First-principles data

Q: What does M08-SO give for molybdic oxide-II (+3% uniaxial strain along [100], other dimensions held)?
A: The calculated min. direct gap is 7.825 eV.
When MoO3 (orthorhombic alpha-MoO3, Pnma) is measured, the smallest direct gap is 3.2 eV (nanostructure, diffuse reflectance spectroscopy).

Task: estimate the WC result for LuNbN2 in No. 194 (remark: doubtful: the gap is so narrow that the bands may be crossed or inverted).
Answer: calculated min. direct gap 0.188 eV

Q: What does HSE06 give for ordered ZnSe0.125Te0.875 in No. 25?
A: The calculated min. direct gap is 1.949 eV.

Q: What does HSE06 give for Zn2La3YO8 in No. 38?
A: The calculated min. direct gap is 2.042 eV and the median optical transition energy is 9.410 eV.

Q: What does RS-DDH give for ordered Sn2Ge2H3Cl5 in No. 2?
A: The calculated min. direct gap is 4.768 eV.

Task: estimate the HSE06+D3 result for SiCl4 in I-43m.
Answer: calculated min. direct gap 7.676 eV and harmonic average of the effective mass of holes over crystal directions 2.730 m_0

Q: What does DSH give for O (oxygen) in No. 63?
A: The calculated min. direct gap is 2.991 eV and the median optical transition energy is 4.313 eV.

Task: estimate the WC result for ordered Ba2AuAs0.5P0.5 in No. 10.
Answer: calculated min. direct gap 0.528 eV

Q: What does HSE06 give for La3Li3Bi4 in No. 220?
A: The calculated min. direct gap is 0.575 eV.

Q: What does r²SCAN give for Sr2SbTaO6 in No. 148 (at 6 GPa)?
A: The calculated min. direct gap is 1.588 eV.

Task: estimate the TPSS result for Sr4Si3O10 in I4/mmm.
Answer: calculated min. direct gap 4.432 eV

Task: estimate the PBE0 result for Sr2FeCuO4 in C2/m.
Answer: calculated min. direct gap 3.528 eV and maximum spin magnetic moment on a single atom 2.634 μ_B

Q: What does DD-r²SCANH give for Si in C2/m (+2.4% biaxial strain in the (010) plane)?
A: The calculated min. direct gap is 1.583 eV.
As measured, unstrained Si (phase not stated) has a smallest direct gap of 3.4 eV (4.2 K, at Γ point).

Task: estimate the RS-DDH result for wurtzite-derived Mg2PN3 (+2.4% uniaxial strain along [010], other dimensions held).
Answer: calculated min. direct gap 6.338 eV

Q: What does DD-r²SCANH give for Zn2MgSi2O7 in No. 113?
A: The calculated min. direct gap is 5.929 eV.

Task: estimate the sX-LDA result for CdS (cadmium(II) sulfide) in No. 160 (+3% uniaxial strain along [1-100]).
Answer: calculated min. direct gap 1.659 eV
As measured, unstrained CdS (P63mc) has a band gap of 2.42 eV (bulk).